First-principles data

DFT-PBE gives galena (PbS) (started as rocksalt) a bulk modulus B of 55 GPa. Experiment gives it a bulk modulus of 52.9 GPa.
PET-OMat-S (machine-learned potential) predicts that Ce4AuAgCu2 (Pmmm, No. 47) has a bulk modulus B of 66 GPa.
DFT-PBE predicts that ordered Sn0.125Si0.875 (Pm, No. 6) has a bulk modulus B of 78 GPa.
DFT (LDA) gives 1T-SnSe2 (P-3m1, No. 164) a bulk modulus B of 38 GPa.
DFT (LDA) gives HfSeTe (P3m1, No. 156) a bulk modulus B of 39 GPa.
PBE+D3(BJ) gives Cd2PCl (R3m, No. 160) (on the lattice of Cd2AsCl) a bulk modulus B of 24 GPa.
PET-OMat-S (machine-learned potential) gives ordered Hf0.5Zr0.5N (Pmmn, No. 59) a bulk modulus B of 238 GPa.
MACE-MPA-0 (machine-learned potential) predicts that CsCl-type TiCo has a bulk modulus B of 163 GPa. In the lab, it shows a bulk modulus of 154 GPa.
DFT-PBEsol predicts that LuCo4P2 (P4_2/mnm, No. 136) has a bulk modulus B of 224 GPa.
PET-OMat-S (machine-learned potential) gives Fe3Co3Ga2C (P4mm, No. 99) a bulk modulus B of 175 GPa.
Stillinger-Weber (force field) gives ordered HgS0.25Se0.75 (Pm, No. 6) a bulk modulus B of 55 GPa.
MACE-MPA-0 (machine-learned potential) predicts that LiGaSe2 (Ibam) has a bulk modulus B of 17 GPa.
SevenNet-0 (machine-learned potential) gives KAlTe2 (P3m1) a bulk modulus B of 18 GPa.
SevenNet-l3i5 (machine-learned potential) gives W4VN5 (I4/m, No. 87) a bulk modulus B of 291 GPa.
PET-OMAD-S (machine-learned potential) predicts that RbYAl8 (C2/m, No. 12) has a bulk modulus B of 56 GPa.
PET-MAD-S 1.6 (machine-learned potential) predicts that Nb2S5 (Pbam, No. 55) has a bulk modulus B of 16 GPa.